Calculated properties

Bi$_2$MoO$_6$ [Cmce]
functional: r2SCAN+rVV10
atomic volume: 13.2 A^3/atom
observed: Bi2MoO6 (Pca21): volume 13.64 Å³/atom (diffraction)

Cr$_2$AlC MAX phase [P6$_3$/mmc]
functional: GGA-PBEsol
mass per unit volume: 5.51 g/cm^3
signed distance to the hull of all other phases (positive above): -48 meV per atom
D(E$_F$): 0.73 per eV per atom
observed: density 5.24 g/cm³ (theoretical (X-ray) density)

Bi$_{31}$MnO$_{32}$Se$_{16}$ [P4mm]
functional: r²SCAN
atomic volume: 18.6 A^3/atom

CsVOF$_4$ [Pnma], (001) facet
functional: r²SCAN
surface energy per unit area: 0.11 J m-2

Zr$_3$Ga$_2$ [P4/mbm], (211) facet
functional: r²SCAN
surface energy per unit area: 1.82 J m-2

HfRhCu$_2$ [I4/mmm]
functional: r²SCAN
atomic volume: 14.2 A^3/atom

MgNi$_2$O$_3$ [Immm]
functional: r2SCAN+U
mass per unit volume: 5.72 g/cm^3
signed distance to the hull of all other phases (positive above): 3 meV per atom

Ag2HgSiTe4 [I-4]
functional: a search for surface states (r2SCAN+rVV10)
remark: a learned potential puts a cut that couldn't be used 0.07 J/m² lower
calculated band gap of the surface at the semilocal level: 0.71 eV